Simulation summary

## W4ReP5 (#187)
r²SCAN results
calculated band gap: 0.00 eV

## lithium niobate-type ZnGeO3
TASK results
calculated band gap: 3.25 eV

## CsMgBr3 (#221)
HSE results
calculated band gap: 3.80 eV

## BiCl3 (#176)
DD-r²SCANH with spin-orbit coupling results
calculated band gap: 3.70 eV

## MgAlGe (Pnma), no spin
r²SCAN results
calculated band gap: 0.00 eV

## LiAuF4 (#84)
DD-r²SCANH with spin-orbit coupling results
calculated band gap: 7.71 eV

## Zr2TcOs (#225)
r²SCAN results
calculated band gap: 0.00 eV

## Cd2P3Cl (C2/c)
G0W0 with spin-orbit coupling results
calculated band gap: 2.09 eV
measured: band gap = 1.87 eV (powder)

## ScIr2In (Fm-3m)
r²SCAN results
calculated band gap: 0.00 eV

## Nb3TeBr7 (P3m1)
HSE results
calculated band gap: 1.50 eV

## Ca2H3Br (#166)
DD-r²SCANH with spin-orbit coupling results
calculated band gap: 1.83 eV

## Al2B3O6N (P63mc)
HSE results
calculated band gap: 8.71 eV